First-principles data

Crystal; Space group; Case; Method; Remark; Result; experiment
tetragonal Fe₂Pt₅Ni; #139; -3.6% biaxial strain parallel to (001); GGA-PBEsol; -; lowest zone-center optical phonon frequency (negative if imaginary) 54.02 cm^-1; -
Sr3Ca3Pt3Ag2Au; C2; -; r²SCAN; -; "mass per unit volume 7.276 g/cm3; nearest-neighbor distance averaged over all atoms 2.955 Å; a-axis lattice constant 9.972 Å; lattice parameter b 11.19 Å; c 6.138 Å; ∠(a, c) of the conventional cell 113.0 °"; -
monoclinic Al₆AgCuW₄; #12; -; MACE-MPA-0 (machine-learned potential); without LO-TO splitting; highest optical phonon frequency at Γ 321 cm^-1; -
MgPtPdSi; Pmmm; -; HSE; -; computed electronic band gap 0.00 eV; -
tetragonal InPtRu₂; #139; -; DFT-LDA; -; volume per atom 14.8 Å³/atom; -
tetragonal Hf₃Te₂; #139; +1.5% [100] uniaxial strain; r²SCAN+D3(BJ); -; "c 18.17 Å; mass per unit volume 10.59 g/cm3; nearest-neighbor distance averaged over all atoms 2.941 Å; minimum first-shell distance around Hf 2.923 Å; distance from Hf to its farthest first-shell neighbor 3.737 Å; mean ε_trans -0.510 %"; unstrained Hf3Te2 (I4/mmm): a = 3.684, c = 17.901 Å (cell quoted from ICSD entry 75936)
Pt5Au; P4/mmm; -; GGA-PBEsol; -; average DOS within approximately ±0.2 eV of the Fermi level 1.468 states/eV per atom; -
monoclinic In₂Al₂NP₃; #8; -; r²SCAN; -; "maximum phonon frequency at Γ (simulation cell) 493.3 cm^-1; mixing energy relative to In₄NP₃ and Al₄NP₃ in the Cm structure 52.15 meV atom⁻¹"; -
trigonal ordered In₀.₂₅Al₀.₇₅Sb₀.₂₅As₀.₇₅; #156; +3% biaxial strain parallel to (10-10); GGA-PBEsol; -; "E_strain 17.09 meV atom⁻¹; average in-plane stress (tensile positive) 3.368 GPa"; -
triclinic Ag₄S₃O₃; #1; -; GGA-PBEsol; -; formation energy per atom 0.11 eV atom⁻¹; -
stannite-type HgCu₂GeS₄; -; under +1.12% shear between [001] and [110]; r²SCAN+SOC; -; "E_strain 0.305 meV atom⁻¹; tangential stress 0.441 GPa"; -
SrHfNiAs2; I-4m2; -; AM05; -; computed electronic band gap 0.00 eV; -
rhombohedral YKSSe; #160; -; r²SCAN; -; formation energy per atom -2.14 eV atom⁻¹; -
cubic IrTi₂Mg; #225; -; r²SCAN; -; electron-phonon resistivity at 300 K 96.9 uOhm cm; -
Ti2MoNi; P4/mmm; -; TM; doubtful; mean Fermi speed 2.767 10⁵ m/s; -
HgCd3SeTe3; P3m1; -; r²SCAN; without LO-TO splitting; highest optical phonon frequency at Γ 180 cm^-1; -
AlB2-type niobium diboride; -; -; PET-OMAD-S (machine-learned potential); without LO-TO splitting; highest optical phonon frequency at Γ 764 cm^-1; -
tetragonal ordered Mg₀.₅Zn₀.₅Te; #122; -; HISS; -; volume per atom 31.0 Å³/atom; -
hexagonal Nb₅TiN₆; #189; -; r²SCAN; -; electron-phonon resistivity at 300 K 35.1 uOhm cm; -
orthorhombic cadmium sulfate; #63; -; r²SCAN; -; volume per atom 12.2 Å³/atom; CdSO4 (Pmn21): volume 12.12 Å³/atom (diffraction)
cubic RuNb₃; #225; -; r²SCAN; -; "average DOS within approximately ±0.2 eV of the Fermi level 0.571 states/eV per atom; mean Fermi speed 5.349 10⁵ m/s; Drude plasma energy ħω_p averaged over directions 5.894 eV; (ρλ)_avg over directions 9.686 10⁻¹⁶ Ω m²"; -
Ge3SnTe4; I-42m; on the lattice of Cd3SnTe4; MGGAC; -; computed electronic band gap 0.00 eV; -
Cs5AgCl4; I4/mmm; -1.6% uniaxial strain along [001]; PBEsol+D3(BJ); -; computed direct band gap 1.206 eV; -
rhombohedral Ga₃In₂NAs₄; #160; -; PET-MAD-S 1.6 (machine-learned potential); -; formation energy per atom -0.29 eV atom⁻¹; -
cubic ordered Ga₀.₂₅Al₀.₇₅N; #215; -0.75% biaxial strain parallel to (001); PBEsol+D3(BJ); -; computed direct band gap 3.279 eV; Ga0.25Al0.75N (alloy, wurtzite, P63mc): band gap 5.25 eV (film, 300 K, deep-UV photoluminescence)
rhombohedral MnNb₃Ta₂; #166; -; MACE-MPA-0 (machine-learned potential); -; "elastic stiffness constant C44 44.67 GPa; Voigt-Reuss-Hill Poisson ratio ν_VRH 0.368; polycrystalline longitudinal sound velocity 4.804 km s⁻¹; polycrystalline shear wave velocity 2.194 km s⁻¹; θD from elastic constants 283.9 K"; -
rhombohedral SnLa₂PbO₆; #146; -; r²SCAN; -; "lowest zone-center optical phonon frequency (negative if imaginary) 85.16 cm^-1; average ε∞ 4.736; orientationally averaged refractive index in the long-wavelength limit 2.176; linear birefringence (e-ray index minus o-ray index) -0.057"; -
LiCdBi; F-43m; -; DFT-LDA; -; formation energy per atom -0.28 eV atom⁻¹; -
rhombohedral SnPbSSe; #160; -3% biaxial strain parallel to (0001); TASK; -; computed electronic band gap 0.00 eV; -
trigonal PbGaO₃; #162; in the AlPbO₃ lattice; evGW0@r²SCAN; -; computed electronic band gap 0.97 eV; -
monoclinic CoFeMn₂As₈; #12; -; GGA-PBEsol; -; "average DOS within approximately ±0.4 eV of the Fermi level 0.469 states/eV per atom; spin polarization around the Fermi energy -45.97 %; polycrystalline shear modulus in the Voigt-Reuss-Hill approximation 102.9 GPa; Hill-averaged Young's modulus 248.5 GPa; maximum phonon frequency at Γ (simulation cell) 346.1 cm^-1; largest local spin magnetic moment μ_spin 0.916 μB"; -
Y4In3GaSe2; Pm; +2.4% uniaxial strain along [010]; HSE; -; volume per atom 25.1 Å³/atom; -